PBE+D3(BJ) predicts that a free-standing 2D crystal of ordered In₀.₅Ga₀.₅S [R3m, No. 160] (2-layer stack) (remark: doubtful) has a CBM depth below vacuum of 4.25 eV.
PBE+rVV10L gives the (11-20) face of BeGeAs₂ [R3m, No. 160] (7.6 Å slab) a CBM depth below vacuum of 4.74 eV.
DFT (r2SCAN) predicts that the (001) surface of MgHf2O5 [Cmcm] (5.2 Å film) has a CBM depth below vacuum of 1.86 eV.
In experiments on PbTe (Fm-3m), the electron affinity is 4.6 eV (photoemission). DFT (PBE) predicts that the (001) face of rock-salt PbTe (9.8 Å slab) has a CBM depth below vacuum of 3.74 eV.
PBE0@PBE gives a free-standing 2D crystal of ordered Al₀.₇₅Ga₀.₂₅Te a CBM depth below vacuum of 2.92 eV.
DFT (PBE) gives the (11-20) surface of CdHgS2 [R3m] (8.4 Å film) a CBM depth below vacuum of 4.68 eV.
DFT (r2SCAN) predicts that the (001) face of TiMoN₂O₂ [C2/m, No. 12] (12.6 Å slab) has a CBM depth below vacuum of 5.00 eV.
DFT (PBEsol) predicts that a (100) film of GaAl2As3 (about 8 Å thick ({110} on the underlying cubic axes)) has a CBM depth below vacuum of 4.05 eV.
When Ta2O5 (phase not stated) is measured, the electron affinity is 3.3 eV. HSE06@PBE predicts that the (010) face of Ta₂O₅ [Cmmm, No. 65] (6.6 Å slab) has a CBM depth below vacuum of 3.11 eV.
DFT (r2SCAN) gives the (11-20) face of Ga₂AlSb₃ [P3m1, No. 156] (4.4 Å slab) a CBM depth below vacuum of 3.77 eV.
hybrid DFT (HSE06) predicts that a free-standing 2D crystal of BiSb₃Te₆ [Cm, No. 8] (2-layer stack) has a CBM depth below vacuum of 4.22 eV.
DFT (PBEsol) predicts that a film, in (110) orientation, of AlSb (about 9 Å thick, with phosphorus in place of the outermost antimony) has a CBM depth below vacuum of 4.41 eV.